Calculated properties

monoclinic UCd2P2O10 in C2/m by DFT-PBEsol => hole eff. mass (directional harmonic avg.) 1.635 m0, Hill shear modulus 35.95 GPa, modulus of elasticity (Hill average) 92.61 GPa, isotropic Poisson ratio (VRH) 0.288, longitudinal sound velocity v_l (polycrystalline) 4.771 km/s, v_t (polycrystal) 2.603 km/s
hexagonal ZnPd3 in P63/mmc by r2SCAN+rVV10 => calculated band gap 0.00 eV
orthorhombic SnGe3Te4 in Pmmm by mBEEF => reflectance at 589 nm 76.35 %, refractive index n (λ = 589 nm) 3.151, 589 nm extinction coefficient 6.006, refractive index n (λ = 193 nm) 1.812, 193 nm extinction coefficient 1.543
monoclinic Cs2PuO2Br4 in C2/m by DFT-PBEsol => average Br-site bond length (first coordination sphere) 2.780 Å
trigonal TiTaSTe3 in P3m1, keeping the ZrTaSTe3 lattice by MS-PBEl => electronic density of states near the Fermi level (within about 0.2 eV) 0.638 states/eV per atom
trigonal ZnHfN2 in P3m1 by PET-OMAD-S+D3(BJ) (machine-learned potential) => average volume per atom 11.6 Å3/atom
tetragonal Au3Cu4Si in P4/mmm, external pressure of 6 GPa by DFT-r2SCAN => electronic density of states near the Fermi level (within about 0.2 eV) 0.276 states/eV per atom
tetragonal Ti2MnRh2AuGa2 in P-4m2 by HSE12+SOC => electronic density of states near the Fermi level (within about 0.2 eV) 0.242 states/eV per atom
triclinic Ag2Mo2O7, ε_biax = -2% in the (100) plane by DFT-HSE06 => calculated minimum direct band gap 3.436 eV, strain energy E_s 1.711 meV atom⁻¹, mean in-plane stress σ_∥ (positive = tensile) -1.057 GPa; vs expt.: unstrained Ag2Mo2O7 (P-1): smallest direct gap = 2.71 eV (diffuse reflectance)
orthorhombic Ru2Ni3Al3Si2 in Amm2, (001) biaxial strain, ε_∥ = +3%, ε_⊥ = 0 by DFT-r2SCAN => electronic density of states near the Fermi level (within about 0.2 eV) 0.311 states/eV per atom, strain energy E_s 31.27 meV atom⁻¹, mean in-plane stress σ_∥ (positive = tensile) 12.89 GPa
orthorhombic Ce2O2Cl5 in Cmmm by GAM (remark: doubtful: it includes the strain energy of another functional's geometry) => formation enthalpy -1.87 eV atom⁻¹
Rb2MnBr4 in Fmmm, +2% uniaxial strain along [001], other dimensions held by DFT-r2SCAN => hole eff. mass (directional harmonic avg.) 1.782 m0, maximum local spin moment 4.473 Bohr magnetons, strain energy E_s 1.502 meV atom⁻¹, axial stress under uniaxial loading (tensile positive) 0.651 GPa